Simulation summary

[DFT (r2SCAN)] LiMg [P-6m2]: mean density of states in a window of roughly ±0.2 eV centred on EF = 0.442 states/eV per atom, orientationally averaged unscreened plasma frequency = 7.047 eV, in-plane Drude plasma frequency = 7.428 eV, Drude ħω_p (c-axis component) = 6.216 eV, ρ0λ averaged over transport directions = 9.804 10⁻¹⁶ Ω m², ρ0λ within the basal plane = 8.764 10⁻¹⁶ Ω m²
[r2SCAN+D3(BJ)] Ca2Ga3Si [Cm]: mean density of states in a window of roughly ±0.2 eV centred on EF = 0.349 states/eV per atom
[DFT (r2SCAN)] Mo3Ir [Pm-3n]: mean density of states in a window of roughly ±0.2 eV centred on EF = 1.136 states/eV per atom, G_Hill = 118.4 GPa, aggregate Young's modulus Y (VRH) = 314.0 GPa, c11 = 539.4 GPa, c12 = 182.1 GPa, c44 = 89.34 GPa
[hybrid DFT (HSE06)] Sr2Cr3As2O2 [I-4m2]: mean density of states in a window of roughly ±0.2 eV centred on EF = 0.259 states/eV per atom, spin polarization ratio near the Fermi energy = 25.83 %, maximum spin magnetic moment on a single atom = 3.670 Bohr magnetons [observed: Sr2Cr3As2O2 (I4/mmm): ordered moment = 2.19 μB (for Cr, 4 K, neutron powder diffraction)]
[MS-PBEl] W2NbIr [P4_2/mmc]: mean density of states in a window of roughly ±0.2 eV centred on EF = 1.113 states/eV per atom
[r2SCAN+rVV10] BaSrPdGa [R3m]: mean density of states in a window of roughly ±0.2 eV centred on EF = 1.011 states/eV per atom, avg. Fermi velocity vF = 3.138 10⁵ m/s
[hybrid DFT (HSE06)] PdMn7 [Fm-3m]: mean density of states in a window of roughly ±0.2 eV centred on EF = 0.608 states/eV per atom, spin polarization ratio near the Fermi energy = -57.36 %, maximum spin magnetic moment on a single atom = 4.333 Bohr magnetons
[WC] CaAuSi3 [I4mm]: mean density of states in a window of roughly ±0.2 eV centred on EF = 0.258 states/eV per atom